- In2Al2NP3 in Amm2, -4.5% biaxial (001) strain at constant perpendicular cell length: r²SCAN lowest optical phonon frequency at Γ (imaginary shown as negative) 36.09 1/cm
- CuAu-ordered CuAlSe2, +1.6% [110] uniaxial strain: TASK computed band gap 2.49 eV [expt.: unstrained CuAlSe2 (chalcopyrite, I-42d): band gap = 2.67 eV]
- scandium bismuth oxide (ScBiO3) in Cc, under biaxial strain of +3% in the (100) plane: HISS+SOC computed min. direct gap 4.306 eV
- Cd4SSe3 in P-4m2: GGA-PBEsol elastic constant C33 65.89 GPa, elastic constant C44 22.89 GPa, VRH Poisson's ratio 0.368, polycrystalline longitudinal elastic wave velocity v_l 3.723 km/s, S-wave velocity of the polycrystalline material 1.701 km/s, elastic-constant Debye temperature T_D 189.4 K
- ZrTaSi2 in P21/m: PET-OMat-S (machine-learned potential) average volume per atom 16.4 Å^3/atom
- barium gallium silicide (BaGa3Si) in I4mm: MS0 density of states N(E) averaged over approximately E_F ± 0.2 eV 0.195 states/eV per atom
- molybdenum carbide (Mo2C) in P-3m1: OFR2 computed band gap 0.00 eV [expt.: Mo2C (phase not stated): band gap = 0 eV (a metal, no gap)]
- TiMoSeTe3 in P3m1: r²SCAN density of states N(E) averaged over approximately E_F ± 0.2 eV 0.216 states/eV per atom
- vanadium niobium molybdenum phosphide (VNbMoP3) in R3: PET-MAD-S 1.6 (machine-learned potential) bulk modulus 182 GPa
- CuGePS in R3m: GGA-PBEsol density of states N(E) averaged over approximately E_F ± 0.2 eV 0.084 states/eV per atom, Hill-averaged shear modulus G_H 40.97 GPa, isotropic Young's modulus in the Voigt–Reuss–Hill (VRH) scheme 106.5 GPa, elastic constant C11 142.7 GPa, elastic constant C12 66.88 GPa, elastic constant C13 49.78 GPa
- rubidium lithium bromide (RbLiBr2) in Immm, +1.5% [100] uniaxial strain: MACE-MPA-0 (machine-learned potential) average volume per atom 33.6 Å^3/atom [expt.: unstrained RbLiBr2 (Cmcm): volume = 31.56 Å³/atom (diffraction)]
- NiCu3Al4 in P4/mmm: r2SCAN+rVV10 formation energy from the elements -0.32 eV per atom
- zinc aluminum tin arsenide (ZnAl2SnAs4) in I-42m: r2SCAN50 computed band gap 3.74 eV
- Cd3Zn2SeSTe3 in Cm: TM effective mass of electrons 0.09 m₀
- SnGe2SiTe8 in P-4: GGA-PBEsol elastic constant C13 16.86 GPa, elastic constant C33 28.49 GPa, elastic constant C44 5.16 GPa, VRH Poisson's ratio 0.325, polycrystalline longitudinal elastic wave velocity v_l 2.016 km/s, S-wave velocity of the polycrystalline material 1.027 km/s
- rutile-type ZrO2, under 6 GPa: r²SCAN lowest optical phonon frequency at Γ (imaginary shown as negative) 85.16 1/cm, average κ_L at 300 K 20.40 W m⁻¹ K⁻¹, κ_L perpendicular to c at 300 K 18.29 W m⁻¹ K⁻¹, lattice thermal conductivity in the c direction at 300 K 24.63 W m⁻¹ K⁻¹, mean κ_lat of the monoisotopic crystal at T = 300 K 20.70 W m⁻¹ K⁻¹ [expt.: ZrO2 (cubic, Fm-3m) at ambient pressure: thermal conductivity = 2.09 W/(m K) (ceramic, approximate); ZrO2 (fluorite, Fm-3m) at ambient pressure: thermal conductivity = 2.1 W/(m K); ZrO2 (phase not stated) at ambient pressure: thermal conductivity = 2 W/(m K) (typical value)]
- Ba4SeTe3 in Pmmm: HSE computed min. direct gap 2.361 eV, hole effective mass m_h* harmonically averaged over directions 0.426 m₀
- silver rhodium fluoride (AgRhF4) in Cmmm: SevenNet-l3i5+D3(BJ) (machine-learned potential) lowest optical phonon frequency at Γ (imaginary shown as negative) 20.55 1/cm
- Nb-Al compound NbAl3 in Pm-3m: PBEsol+DMFT long-time d-shell moment in the paramagnet (maximum over sites) 0.094 Bohr magnetons, largest instantaneous d-shell magnetic moment 1.705 Bohr magnetons, quasiparticle mass renormalization 1.071
- rubidium lithium oxide (RbLiO) in F-43m: GGA-PBEsol total (electronic + ionic) dielectric constant 39.1
- WPtAu in I4mm: MACE-MPA-0 (machine-learned potential) Hill-averaged shear modulus G_H 65.30 GPa, isotropic Young's modulus in the Voigt–Reuss–Hill (VRH) scheme 177.4 GPa, elastic constant C11 318.1 GPa, elastic constant C12 158.5 GPa, elastic constant C13 167.8 GPa, elastic constant C33 258.4 GPa
- MgGa2HfO6 in R3, +1.2% uniaxial strain along [11-20]: r²SCAN average volume per atom 10.5 Å^3/atom
- TiNbSiC in P-3m1: GGA-PBEsol bulk modulus 194 GPa
- Mg2SeTe in P4/mmm: DFT-LDA average volume per atom 22.4 Å^3/atom
- NiCo2SiGe in P-6m2, under 12 GPa: DFT-LDA average volume per atom 11.1 Å^3/atom
- orthorhombic SnS in Pnma: DFT-LDA (remark: doubtful: the result may owe much to the strain of another method's geometry) computed band gap 0.90 eV [expt.: band gap = 1.1 eV (herzenbergite, indirect)]
- cadmium zinc telluride (Cd3ZnTe4) in Pmm2: PBEsol+U average volume per atom 32.4 Å^3/atom
- Rh-Cd-Sn compound Rh2CdSn3 in Fmmm: PET-MAD-S 1.6 (machine-learned potential) average volume per atom 21.5 Å^3/atom
- Rb2Cd2SSe2 in C2/m: r²SCAN effective mass of electrons 0.24 m₀
- GaBNAs in Amm2: sX-LDA computed band gap 2.00 eV
- Pb3Sn2S4Se in R3m: r²SCAN (remark: doubtful: the cell's symmetry or starting geometry may have kept it from a lower structure) c lattice constant 51.54 angstrom, shortest S–neighbor distance in the first coordination shell 2.921 angstrom, maximum first-shell S–neighbour separation r_max 2.990 angstrom
- ilmenite-type ZnTiO3 in R-3: r²SCAN a 5.071 angstrom, c lattice constant 13.87 angstrom, crystallographic density D_x 5.199 g/cc, mean nearest-neighbour distance 1.900 angstrom [expt.: a = 5.08, c = 13.933 Å (ilmenite), density = 5.16 g/cm³]